Calculated properties

At the DFT (PBE) level, a (100) slab of NaFeAs in P4/nmm (3.9 Å thick film) shows an electron work function of 3.40 eV. In the lab, NaFeAs (P4/nmm) shows a work function of 2.45 eV (on the (001) face, by laser photoemission, on a cleaved crystal).